Simulation summary

We ran HSE06@PBE on wurtzite aluminium antimonide (space group P6₃mc) (+2.4% equibiaxial strain in (0001), other strain components zero) and found that its computed band gap is 1.25 eV. In the lab, unstrained AlSb (F-43m) shows a band gap of 1.58 eV (indirect).
We ran revPBE+SOC on Re1 W1 (space group Pm3̄m) (P = 16 GPa) and found that its computed band gap is 0.00 eV.
We ran GW (G0W0 from PBE) on magnesium germanium nitride (MgGeN₂) (space group R3̄m) (+2% biaxial strain parallel to (0001)) and found that its computed band gap is 3.27 eV. In experiments on MgGeN2 (Pna21), the band gap is 4.28 eV (film, optical transmittance).
When Cd2 Mg2 S3 Se1 (space group Pmm2) is calculated with B3LYP, the computed band gap is 3.20 eV.
When Hf1 Se8 Sn3 (space group P3̄m1) (-1.2% biaxial strain parallel to (0001)) is calculated with HSE06@PBE, the computed band gap is 0.62 eV.
When Br3 Cs1 Cu2 (space group Cmcm) (+1% strain along the [010] axis, no transverse cell relaxation) is calculated with PBE+D3(BJ), the computed band gap is 1.47 eV. Measurements on unstrained Br3 Cs1 Cu2 (Cmcm) find an optical gap of 3.89 eV (powder, photoluminescence excitation peak at room temperature).
We ran rVV10 on I2 S1 Si1 (space group C2/m) (+3% strain along the [010] axis, no transverse cell relaxation) and found that its computed band gap is 0.00 eV.
We ran PBEsol on Fe2 Mn1 Ni6 Pd3 (space group Pm) (under uniaxial strain of -1.5% in the [001] direction) and found that its computed band gap is 0.00 eV.